With HSE12s, we obtain for BiMnRu2 (space group Immm) a magnetic moment per atom of 1.11 μB per atom. With r2SCAN+rVV10, we obtain for Ge4Pb3Si (space group Pmm2) (remark: doubtful: it includes the strain energy of another functional's geometry) a Pb3Ge5–Pb3Si5 mixing energy (Pmm2 endmembers as reference) of 3.401 meV atom⁻¹. Calculations on cadmium germanium nitride (space group I-4m2) with HISS yield a V/N of 20.2 A^3/atom. With DFT-HSE06, we obtain for AlNb2 (space group I4/mcm) a V/N of 17.2 A^3/atom. With DFT (LDA), we obtain for GaOPS3 (space group P1) an average high-frequency dielectric constant of 4.863 and a static refractive index n(0) averaged over directions of 2.205. Calculations on AsLuScTe (space group R3m) with DFT-PBEsol (remark: without LO-TO splitting) yield a highest-frequency Γ mode without LO–TO splitting of 248 1/cm. Calculations on BN6Sc5 (space group P2/m) with MACE-MPA-0 (machine-learned potential) (remark: without LO-TO splitting) yield a highest-frequency Γ mode without LO–TO splitting of 673 1/cm. Calculations on AuFNa2 (space group R-3m) with DFT-r2SCAN yield an E_form of -1.50 eV per atom. Calculations on Br2Hg3Sb2 (space group P-1) with WC (remark: doubtful: the gap is so narrow that the bands may be crossed or inverted) yield a calculated band gap of 0.04 eV. With DFT-PBEsol, we obtain for Rh2O3(II)-type indium sesquioxide (biaxial ε∥ = -3%, (010) plane) a V/N of 11.9 A^3/atom. Experiment gives unstrained In2O3 (R-3c) a volume of 12.61 Å³/atom (diffraction). With DFT-PBEsol, we obtain for ILiO6Ti2 (space group R3) a V/N of 11.1 A^3/atom. Calculations on gamma-trisilicon tetranitride (space group Fd-3m) (+2.4% strain applied along the [001] axis) with DFT-r2SCAN yield a strain energy per atom of 6.512 meV atom⁻¹ and a longitudinal stress in uniaxial tension (+) or compression (−) of 10.69 GPa. With MACE-MPA-0 (machine-learned potential), we obtain for InNY3 (space group Pm-3m) a B0 of 84 GPa. With r2SCAN-L, we obtain for Cu4SSe7Sn2Zn2 (space group P1) (pressurized to 1.5 GPa) a calculated band gap of 0.00 eV. With MACE-MPA-0+D3(BJ) (machine-learned potential), we obtain for beta-cuprous mercuric iodide (+1.5% strain applied along the [001] axis) (remark: without LO-TO splitting) a highest-frequency Γ mode without LO–TO splitting of 140 1/cm. With DFT (LDA), we obtain for Sn3Te2I2 (space group C2/m) an E_form of -0.47 eV per atom. Calculations on BaY2S3 (space group P-3m1) with DFT (LDA) yield a V/N of 22.7 A^3/atom. With DFT-r2SCAN, we obtain for vanadium(V) sulfide (space group C2/c) (remark: without LO-TO splitting) a highest-frequency Γ mode without LO–TO splitting of 462 1/cm. With HSE12s+SOC, we obtain for C4PtSi4Sn (space group P3m1) (biaxial ε∥ = +1%, (11-20) plane) a V/N of 12.7 A^3/atom. Calculations on LaO6TaTi (space group P-31c) (biaxial ε∥ = -0.5%, (0001) plane) with DFT-r2SCAN yield a calculated band gap of 3.99 eV. With DFT-PBEsol, we obtain for Au4Zr (space group I4/m) (in the TiAu4 lattice) (remark: without LO-TO splitting) a highest-frequency Γ mode without LO–TO splitting of 202 1/cm. Calculations on Ca3Ag2Ge (space group P4/mmm) with rMS-RPBEl yield a V/N of 25.6 A^3/atom. With DFT-r2SCAN, we obtain for Al2As3Ga (space group I-4m2) an a-axis lattice constant of 4.014 angstrom, a length of lattice vector c of 17.01 angstrom, a mass per unit volume of 4.223 g/cm^3, a mean NN distance of 2.455 angstrom, a d_min(Ga–first shell) of 2.459 angstrom and a longest Ga bond length in the first coordination shell of 2.459 angstrom. With vdW-DF3-opt2, we obtain for CaCdSi (space group P63/mmc) a lowest ω_opt(Γ) (< 0 if imaginary) of -112.2 1/cm.